According to PBEsol, a substitutional Cu impurity at the Ge site (Cu_{Ge}) in hafnium germanate in #88 (1 in every 4 substituted) has a calculated largest gap near EF of 3.413 eV and a calculated gap between the highest occupied and lowest unoccupied levels of 0.162 eV.
At the r2SCAN level, Ag2ZnSnS4 in I-42m shows a bulk elastic modulus of 62 GPa.
According to r2SCAN, VCu3O6(1 0 0) surface in #36 (7.9 Å thin film) has an IP of 6.95 eV.
At the vdW-DF-C09 level, TlInCl6 in C2 shows a calculated band gap Eg of 1.97 eV.
At the PBEsol level, ordered ScHf0.5Zr0.5Rh6 in #139 shows a DOS within ~0.4 eV of EF of 0.959 states/eV per atom and a ΔH_mix relative to ScZrRh6 (P4/mmm) and ScHfRh6 (P4/mmm) of -0.220 meV atom⁻¹.
According to vdW-DF, the (100) surface of K2MnI5 in I4mm (8.3 Å film) has an electron affinity χ of 5.31 eV.
At the PBEsol level, Ag7AuAl6 in #38 shows a DOS within ~0.4 eV of EF of 0.251 states/eV per atom.
At the PBEsol level, the (100) surface of BaCuPS4 in I-4 (6.8 Å film) shows an IP of 5.27 eV.
At the HSE06 level, MnHfF6 in #225 shows a calculated largest gap near EF of 5.819 eV, a calculated gap between the highest occupied and lowest unoccupied levels of 5.819 eV and a largest single-site spin moment (m_max) of 4.476 μB.
At the r2SCAN+rVV10 level, Ir3Rh(1 0 0) surface in #139 (7.6 Å thin film) shows an electron work function of 5.61 eV.
According to LDA, the (110) surface of GaGe2Sb in I-42d (4.2 Å film) (remark: doubtful: it includes the strain energy of another functional's geometry) has an E_surf of 0.80 J m⁻².
At the r2SCAN level, MgMoN2 in #194 shows a hole effective mass (harmonic mean over directions) of 0.418 m_0.
At the r2SCAN level, a substitutional Cd impurity at the Ga site (Cd_{Ga}) in GeGa2O4 in #40 (1 in every 12 substituted) shows a calculated largest gap near EF of 2.053 eV and a calculated gap between the highest occupied and lowest unoccupied levels of 1.253 eV.
According to r2SCAN+D3(BJ), Na3VBr6 in #5 (remark: doubtful: it includes the strain energy of another functional's geometry) has a ΔEf of -1.69 eV atom⁻¹.
At the r2SCAN+D3(BJ) level, 1T-niobium disulfide shows a DOS within ~0.4 eV of EF of 0.512 states/eV per atom.
According to BEEF-vdW, FeRh5Ga4 in P4/mmm has a DOS within ~0.2 eV of EF of 0.461 states/eV per atom, a near-EF spin polarization of -44.37 % and a largest single-site spin moment (m_max) of 3.133 μB.
According to r2SCAN, a substitutional Cd impurity at the Pd site (Cd_{Pd}) in Hf2PdCu2 in #127 (1 in every 6 substituted) has a DOS within ~0.4 eV of EF of 0.712 states/eV per atom.
According to HSE06, a substitutional Zr impurity at the Nb site (Zr_{Nb}) in half-Heusler NbCoGe (1 in every 8 substituted) has a calculated largest gap near EF of 1.538 eV and a calculated gap between the highest occupied and lowest unoccupied levels of 0.000 eV.
According to HSE06, UAsS(1 0 0) surface in #129 (9.5 Å thin film) has a calculated band gap Eg of 0.00 eV. Experiment gives bulk UAsS (P4/nmm) a band gap of 0 eV (a metal, no gap).
According to HSE06, V3Ru5(1 0 0) surface in #55 (7.8 Å thin film) (remark: doubtful: it includes the strain energy of another functional's geometry) has an E_surf of 3.39 J m⁻².
At the HSE06 level, the (11-20) surface of NaLi2LaP2 in P-3m1 (10.7 Å film) shows an electron affinity χ of 2.55 eV.
According to BLYP+D3, ordered AlP0.8Sb0.2(1 0 0) surface in #82 (13.3 Å thin film) has an electron affinity χ of 3.76 eV.
According to PBEsol, IrTe5 in #12 has a softest optical mode frequency at q = 0 (negative if unstable) of 51.01 cm⁻¹.
According to SG4, a neutral Au vacancy (4-fold site) in LaAu2Ge2 in P4/nmm (30-atom cell) has a DOS within ~0.4 eV of EF of 0.401 states/eV per atom.